C8H6S2 [P2_1/c], +0.75% strain applied along the [001] axis; r2SCAN+D3(BJ); volume: 11.5 Å³ per atom [measured: unstrained C8H6S2 (P21/c): volume = 11.85 Å³/atom (173 K, diffraction)]
VLi2F6 [P-31m]; SevenNet-0 (machine-learned potential); volume: 10.6 Å³ per atom
MnTiO4 [P2_1/c]; PBEsol; volume: 9.7 Å³ per atom
WAg4O5 [I4/m]; PBEsol; volume: 13.3 Å³ per atom
Sc2Sb2Se3Te3 [Pm], external pressure of 4 GPa; r2SCAN+D3(BJ); volume: 25.7 Å³ per atom
L12 Ni3Pt, +3% strain applied along the [110] axis; PET-OMat-S (machine-learned potential); volume: 12.2 Å³ per atom
YNiCuZn [R3m], -1% uniaxial strain along [11-20]; PBEsol; volume: 16.4 Å³ per atom
Al2PdF8 [C2/m]; r2SCAN+rVV10; volume: 12.7 Å³ per atom
C6Cl4O2 [P21/c], at 1.5 GPa; SevenNet-l3i5+D3(BJ) (machine-learned potential); volume: 15.3 Å³ per atom [measured: C6Cl4O2 (P21/c) at ambient pressure: volume = 16.71 Å³/atom (123 K, diffraction)]
SbNS2F6 [C2/m]; HSE06+D3 (remark: doubtful: two programs disagree under rev-vdW-DF2); volume: 17.6 Å³ per atom
AuAgKFrTe2 [P3m1]; PET-MAD-S 1.6 (machine-learned potential); volume: 35.0 Å³ per atom
C2H5NO2 [P1], external pressure of 4 GPa; optPBE-vdW; volume: 7.0 Å³ per atom [measured: C2H5NO2 (P1) at ambient pressure: volume = 7.68 Å³/atom (100 K, diffraction)]
InAsS3Se [P1]; PBEsol; volume: 25.8 Å³ per atom
MnNaCs2H6 [P-3m1], (0001) in-plane biaxial strain of -3%; PBEsol; volume: 17.4 Å³ per atom
BiNbTi [P4/nmm]; PBEsol; volume: 19.2 Å³ per atom
antiperovskite InLa3N, (001) in-plane biaxial strain of +3%; AM05; volume: 27.7 Å³ per atom [measured: unstrained InLa3N (Pm-3m): volume = 26.96 Å³/atom (diffraction)]
PtTi5 [Cmmm]; PET-MAD-S 1.6 (machine-learned potential); volume: 16.6 Å³ per atom
Ti2Mo5 [C2/m]; MACE-MPA-0 (machine-learned potential); volume: 15.8 Å³ per atom
Nb2Ta5 [I4/mmm]; PBEsol; volume: 17.6 Å³ per atom
SnCuSb2 [I-42d], (001) in-plane biaxial strain of +1.5%; SevenNet-l3i5 (machine-learned potential); volume: 30.1 Å³ per atom
C12H30I4N2 [C2/m], external pressure of 6 GPa; WC; volume: 8.4 Å³ per atom [measured: C12H30I4N2 (C2/m) at ambient pressure: volume = 11.72 Å³/atom (295 K, diffraction)]
SnTe3 [P4/mmm]; PBEsol; volume: 31.2 Å³ per atom
SiSe2 [P-3m1]; PET-OMat-S+D3(BJ) (machine-learned potential); volume: 21.4 Å³ per atom [measured: SiSe2 (Ibam): volume = 28.25 Å³/atom (diffraction)]
PbCrF6 [Fm-3m]; r2SCAN; volume: 19.4 Å³ per atom